Calculated properties

[r2SCANh] TiS3 (P21/m), on the r2SCAN+rVV10 structure: calculated bandgap = 1.07 eV [experiment: band gap 1.3 eV]
[HSE06] X2-Y2SiO5 (No. 15): calculated bandgap = 6.48 eV [experiment: optical gap 6.69 eV (8 K)]
[revPBE+D3] K6Yb3P5S20 (No. 15) (remark: it relaxed far from the starting structure): calculated bandgap = 0.00 eV
[HSEsol] α-Bi2O2(SeO3) (Aem2): calculated bandgap = 4.11 eV
[r2SCANh] Cd4P2I3 (No. 61): calculated bandgap = 2.47 eV
[LAK] spinel LiTi2O4 (Fd-3m): calculated bandgap = 0.00 eV
[revPBE] 8H hexagonal perovskite LiBa4Ta3O12: calculated bandgap = 3.25 eV
[PBEsol] coulsonite (FeV2O4): calculated bandgap = 0.00 eV
[r2SCAN+D3] marcasite-type RuAs2: calculated bandgap = 0.57 eV [experiment: band gap 0.69 eV (powder, temperature-dependent resistivity)]
[evGW0] marcasite-type RuP2 (No. 58), r2SCAN-optimized structure: calculated bandgap = 0.98 eV [experiment: optical gap 0.8 eV (single crystal, 298 K, contains 0.85 wt% Sn from flux, optical absorption edge)]
[SCAN] chalcopyrite CdGeP2: calculated bandgap = 1.12 eV [experiment: band gap 1.8 eV (0 K)]
[r2SCAN0] PrScO3 (No. 62) (remark: 4f levels left out): calculated bandgap = 7.26 eV [experiment: band gap 4.74 eV]
[G0W0@r2SCAN] 2H-MoSe2, at the r2SCAN+rVV10 geometry: calculated bandgap = 1.30 eV [experiment: band gap 1.1 eV (layer-type)]
[rVV10] CaC2 (I4/mmm): calculated bandgap = 1.32 eV
[HSE06+D3] YNiSb (No. 216): calculated bandgap = 0.47 eV
[DD-RSH-CAM with spin-orbit coupling] NaH3Se2O6 (P21/c), on the r2SCAN structure: calculated bandgap = 8.08 eV [experiment: optical gap 4.95 eV (α, single crystal, 293 K, optical absorption edge)]